According to vdW-DF-cx, SnSi4C3Ge2 (P3m1) has a calculated band gap of 0.0 eV.
According to PBEsol, SrCu2O3 (Cmmm) (-2.4% biaxial strain in the (010) plane) has a density of states within about 0.2 eV of the Fermi level of 0.323 states/eV per atom, an energy relative to the unstrained cell of 9.699 meV/atom and a mean in-plane stress, positive in tension of -4.607 GPa.
At the PET-OMat-S+D3(BJ) (machine-learned potential) level, InGaS2 (P-3m1) shows a shear modulus (Hill average) of 18.79 GPa, a Young's modulus (Hill average) of 47.42 GPa, an elastic constant C11 of 90.44 GPa, an elastic constant C12 of 25.43 GPa, an elastic constant C13 of 11.79 GPa and an elastic constant C33 of 43.21 GPa.
At the SevenNet-0 (machine-learned potential) level, IrRu (R-3m) shows a volume of 14 Å³ per atom.
According to PBE, a two-dimensional structure of platinum(IV) sulfide (PtS2) has a mean in-plane Young's modulus of the sheet of 79.71 N/m.
According to TPSS, AuAgSn (R3m) has a density of states within about 0.2 eV of the Fermi level of 0.358 states/eV per atom.
At the PBE level, ScAl2N3 (Cm) (+2.4% uniaxial strain along [100]) shows an energy relative to the unstrained cell of 3.901 meV/atom and a uniaxial stress, positive in tension of 4.475 GPa.
At the r2SCAN+rVV10 level, InB3N4 (Imm2) shows an electron effective mass of 1.02 electron masses.
According to r2SCAN+D3(BJ)-ATM, NaLiGa2Se4 (C2221) (+1.5% uniaxial strain along [010]) has an electron effective mass of 0.30 electron masses.
According to HSE06@PBE, ferroelectric lithium tantalate (-3% biaxial strain in the (0001) plane) has a calculated smallest direct gap of 5.734 eV. In experiments on unstrained LiTaO3 (R3c), the smallest direct gap is 4.9 eV (298 K).
At the PBEsol level, Ge7SeTe6 (R3) (-3.6% biaxial strain in the (0001) plane, other dimensions held) shows an energy relative to the unstrained cell of 27.32 meV/atom and a mean in-plane stress, positive in tension of -4.887 GPa.
At the LDA level, a two-dimensional structure of lanthanum diiodide (LaI2) shows a density of states within about 0.2 eV of the Fermi level of 0.370 states/eV per atom.
At the r2SCAN level, lanthanum copper oxysulfide (LaCuOS) (P4/nmm) shows a formation energy of -2.3 eV per atom.
According to PBE, InGa2AlO6 (R3) (R3 order with 46% unlike pairs) has a calculated band gap of 2.7 eV.
According to PET-OMat-S+D3(BJ) (machine-learned potential), NaCl-type ytterbium monoselenide (+3% biaxial strain in the (001) plane, other dimensions held) has an energy relative to the unstrained cell of 27.33 meV/atom and a mean in-plane stress, positive in tension of 6.137 GPa.
According to PBEsol, CaLa2Se4 (I-42d) has an elastic constant C13 of 36.91 GPa, an elastic constant C33 of 113.9 GPa, an elastic constant C44 of 30.29 GPa, a Poisson's ratio (Hill average) of 0.267, a longitudinal speed of sound in a polycrystal of 4.310 km/s and a transverse speed of sound in a polycrystal of 2.431 km/s.
According to PW91, Sn3Ge5 (P3m1) (+1.5% uniaxial strain along [11-20]) has a density of states within about 0.2 eV of the Fermi level of 0.118 states/eV per atom.
According to PBE, YCrB4 (Pbam) has a formation energy of -0.7 eV per atom.
At the r2SCAN+rVV10 level, TiMg (P4/mmm) shows a density of states within about 0.2 eV of the Fermi level of 0.801 states/eV per atom, a mean Fermi velocity of 3.818 10⁵ m/s, a spin polarisation near the Fermi level of 7.57 % and a largest spin moment on one atom of 0.869 μB.
At the PBE+D3(BJ) level, W3ReS8 (Pmm2) (+2.4% uniaxial strain along [001]) shows a longest distance from S to its first shell of neighbours of 2.461 Å and a mean transverse strain of -0.399 %.
According to SCAN, Bi2S2Te (I4/mmm) (at 2 GPa) (remark: doubtful) has a density of states within about 0.2 eV of the Fermi level of 0.087 states/eV per atom.
At the PBEsol level, aluminium tantalate (AlTaO4) (Pbcn) (+0.8% biaxial strain in the (010) plane) shows a volume of 10 Å³ per atom. Experimentally, unstrained AlTaO4 (Pbcn) has a volume of 10.06 Å³/atom (diffraction).
According to LDA, a two-dimensional structure of MoReTe4 has a work function of 4.6 eV.
According to SevenNet-l3i5 (machine-learned potential), Li2CuAl3O6 (C2/m) has a bulk modulus of 88 GPa.